{"compound": "SnGe2N4", "space_group": "Imma", "system": "+1.5% biaxial strain in the (010) plane", "method": "r2SCANh", "theoretical direct band gap [eV]": 1.795}
{"compound": "GaTlMg2Li2O6", "space_group": "C2", "method": "r2SCAN meta-GGA", "volume per atom [A^3/atom]": 9.9}
{"compound": "BeZnSi2As4", "space_group": "I-4", "method": "r2SCAN+rVV10", "theoretical direct band gap [eV]": 1.384}
{"compound": "ScCuSnS3", "space_group": "Ama2", "method": "HSE06 hybrid DFT", "theoretical direct band gap [eV]": 2.035}
{"compound": "Nb6IrRh", "space_group": "Pm-3", "method": "SCAN", "remark": "doubtful: it includes the strain energy of another functional's geometry", "ΔE_f [eV per atom]": -0.45}
{"compound": "Zr2HfLu", "space_group": "Cmmm", "method": "optB86b-vdW", "electronic DOS in a window of about ±0.2 eV centered on the Fermi energy [states/eV per atom]": 1.436, "⟨v_F⟩ [10⁵ m/s]": 3.817}
{"compound": "Sc2HfN2", "space_group": "Immm", "method": "HSE06 hybrid DFT", "ΔE_f [eV per atom]": -1.59}
{"compound": "ilmenite nickel titanate", "space_group": "R-3", "system": "+4.5% uniaxial strain along [1-100]", "method": "DFT (PBEsol)", "remark": "not the ground state", "volume per atom [A^3/atom]": 9.9, "measured": "unstrained NiTiO3 (R-3): volume = 10.11 Å³/atom (diffraction)"}